Calculated properties

HfSiC2 (space group No. 160) | r2SCAN | computed band gap 1.5 eV
Ga2TeSe (space group No. 156) | HSE06@PBE | computed band gap 1.0 eV; vs experiment: GaTe0.5Se0.5 (alloy, monoclinic, C2/m): band gap = 1.8 eV (nanostructure, photoluminescence)
GaBi2ScO6 (space group No. 146), -0.5% [0001] uniaxial strain | PBE | computed band gap 2.9 eV
CrSi (space group P63/mmc), no spin | r2SCAN | computed band gap 0.0 eV; vs experiment: CrSi (P213): band gap = 0 eV (metallic, no gap)
hexagonal diamond Si (space group No. 194) | HSE06 | computed band gap 1.0 eV; vs experiment: band gap = 1.2 eV (4-layer polytype, optical transmission)
Ga2InP3 (space group No. 156), -3.6% (11-20) biaxial strain, out-of-plane dimension fixed | HSE06@PBE | computed band gap 1.6 eV
MgZnSn2O6 (space group R3), +1% biaxial strain in the (0001) plane | PBE | computed band gap 1.7 eV
Al2PAs (space group No. 156), +3.6% (0001) biaxial strain, out-of-plane dimension fixed | GW (G0W0@LDA) | computed band gap 1.8 eV